{"formula": "hexagonal La2O3", "case": "ε_biax = -0.75% in the (10-10) plane", "xc": "DFT (PBEsol)", "frequency of the lowest Γ-point optical mode (negative values denote imaginary frequencies) [1/cm]": 105.0, "one-third of the trace of the high-frequency dielectric tensor": 4.888, "mean long-wavelength refractive index": 2.211, "expt.": "unstrained La2O3 (P-3m1): electronic permittivity = 4 (from refractive index squared), refractive index = 2.03 (at 589 nm)"}
{"formula": "In3Ga2AlP6", "sg": "Cm", "case": "+1.5% biaxial strain in the (001) plane", "xc": "HSE06@PBE", "calculated bandgap energy [eV]": 1.80}
{"formula": "ordered ZnS0.5Se0.5", "sg": "P3m1, no. 156", "case": "uniaxial [11-20] strain of +2%, laterally clamped", "xc": "SevenNet-0 (machine-learned potential)", "frequency of the lowest Γ-point optical mode (negative values denote imaginary frequencies) [1/cm]": 68.05}
{"formula": "Na2S", "sg": "P42/mnm", "xc": "r2SCAN+D3(BJ)", "electron effective mass [m_0]": 0.33}
{"formula": "Pb3HfTi2O9", "sg": "Cmmm", "xc": "DFT-LDA", "remark": "doubtful", "m_h* (harmonic average over directions) [m_0]": 0.434}
{"formula": "BaMnSb2 (barium manganese antimonide)", "sg": "I4/mmm, no. 139", "case": "uniaxially strained by +0.5% along [110]", "xc": "SevenNet-l3i5 (machine-learned potential)", "volume [Å3/atom]": 31.1, "expt.": "unstrained BaMnSb2 (I4/mmm): volume = 31.22 Å³/atom (diffraction)"}
{"formula": "KBi2 intermetallic", "sg": "Fd-3m, no. 227", "case": "ε_biax = +3.6% in the (001) plane, all other strains zero", "xc": "PBE+D3(BJ)", "remark": "doubtful", "mean density of states in a window of roughly ±0.2 eV centred on E_F [states/eV per atom]": 0.622}
{"formula": "ReNiBi intermetallic", "sg": "F-43m, no. 216", "xc": "rSCAN", "remark": "doubtful", "volume [Å3/atom]": 19.0}